First-principles data

## La2OsFeSi4 [Amm2, No. 38]
PBEsol results
volume: 18 Å³/atom

## AlB2-type MgB2 [P6/mmm]
r2SCAN results
remark: without LO-TO splitting
top optical phonon: 708 cm-1

## AlB2-type chromium diboride [P6/mmm, No. 191]
r2SCAN results
density of states within about 0.4 eV of the Fermi level: 0.509 states/eV per atom
largest spin moment on one atom: 2.073 μB
measured: ordered moment = 0.5 μB (hexagonal C32 (AlB2-type), single crystal, for Cr, neutron scattering)

## SrTiV2O8 [P-3m1], started as P-3
PBEsol results
calculated band gap: 2.3 eV